DFT results

HfGa3 (I4/mmm) / DFT-r2SCAN / V/N 16.7 Å³/atom
AcFePuO6 (P312) / r²SCAN+U / V/N 15.1 Å³/atom
Fe2I8Sn (C2/m) / r²SCAN+U+rVV10 / V/N 40.9 Å³/atom
BiCu2Y5 (I4/mcm) / DFT-r2SCAN / V/N 25.9 Å³/atom
La2RhSi (P21/m) / DFT-r2SCAN / V/N 25.2 Å³/atom
Ba2HfS6Ti (R-3m) / DFT-r2SCAN / V/N 24.1 Å³/atom
V4Ga5Al (P4/m) / DFT-r2SCAN / V/N 14.4 Å³/atom
anhydrous carnotite (KO6UV) / DFT-r2SCAN / V/N 16.7 Å³/atom [experimental value: volume 15.65 Å³/atom (diffraction)]
Ga2Mg3PdY3 (P-62m) / DFT-r2SCAN / V/N 22.3 Å³/atom
MgNbPd6 (P4/mmm) / DFT-r2SCAN / V/N 15.2 Å³/atom
AsCaCrO5 (C2/c) / r²SCAN+U / V/N 11.9 Å³/atom
Ge2Mg (R-3m) / DFT-r2SCAN / V/N 20.7 Å³/atom